Volume: calculated and measured

TbNi(SO4)(OH)3 (P212121). Experiment gives 10.25 Å³/atom (223 K, diffraction). Calculations give 10.33 Å³/atom with r2SCAN+U.

Na2PdCl4 (P4/ncc). Measurements give 24.56 Å³/atom (diffraction). Calculations give 24.47 Å³/atom with r²SCAN.

plumboselite (Pb3O2(SeO3)). Experiment gives 18.11 Å³/atom (diffraction). Calculations give 18.8 Å³/atom with rVV10, 19.99 Å³/atom with GGA-PBE and 17.81 Å³/atom with r2SCAN+rVV10.

Na2Mn(SeO4)2·2H2O (P21/c). Experiment gives 11.38 Å³/atom (diffraction). Calculations give 11.23 Å³/atom with r2SCAN+U.

C17Fe5NiO16 (P-1). In the lab it is 15.32 Å³/atom (296 K, diffraction). Calculations give 14.41 Å³/atom with rVV10, 14.88 Å³/atom with HSE06+D3 and 14.88 Å³/atom with PET-OMat-S+D3(BJ) (machine-learned potential).

C5H7BrO2Pd (P-1). Experiment gives 11.34 Å³/atom (100 K, diffraction). Calculations give 10.88 Å³/atom with r2SCAN+rVV10.

C26H12F6N2S4 (P-1). In the lab it is 11.30 Å³/atom (296 K, diffraction). Calculations give 11.04 Å³/atom with rVV10.

TaNiB2 (Pnma). Experiment gives 9.58 Å³/atom (diffraction). Calculations give 9.62 Å³/atom with GGA-PBE, 9.41 Å³/atom with r2SCAN+rVV10, 9.391 Å³/atom with GGA-PBEsol, 9.5 Å³/atom with MACE-MPA-0 (machine-learned potential) and 9.47 Å³/atom with r²SCAN.

EuBr3·6H2O (P2/c). In the lab it is 12.55 Å³/atom (293 K, diffraction). Calculations give 12.19 Å³/atom with r2SCAN+rVV10.

Cs3CuTeS9 (Cmce). In the lab it is 29.61 Å³/atom (diffraction). Calculations give 29.18 Å³/atom with r2SCAN+rVV10.

orthorhombic ZnGeN2 (Pna21). In the lab it is 11.40 Å³/atom (diffraction). Calculations give 11.25 Å³/atom with r2SCAN+D4, 11.74 Å³/atom with GGA-PBE, 11.36 Å³/atom with PBE0, 11.36 Å³/atom with HSE and 11.33 Å³/atom with GGA-PBEsol.

InBr (Cmcm). Experiment gives 32.67 Å³/atom (diffraction). Calculations give 30.25 Å³/atom with GGA-PBEsol, 33.8 Å³/atom with HSE, 31.11 Å³/atom with r2SCAN+rVV10, 32.49 Å³/atom with PET-MAD (a learned potential that was trained on r2SCAN), at its own relaxed structure and not DFT's and 32.54 Å³/atom with r²SCAN.

B-type Ho2Si2O7. Experiment gives 11.91 Å³/atom (diffraction). Calculations give 11.76 Å³/atom with r²SCAN.

Ca10(PO4)6Se (P-3). Experiment gives 13.04 Å³/atom (diffraction). Calculations give 13.01 Å³/atom with r²SCAN.

U2N3 (Ia-3). In the lab it is 15.31 Å³/atom (diffraction). Calculations give 15.41 Å³/atom with r²SCAN.

Sc2MnRh5B2 (P4/mbm). Experiment gives 13.43 Å³/atom (diffraction). Calculations give 13.26 Å³/atom with r²SCAN and 13.43 Å³/atom with GGA-PBE.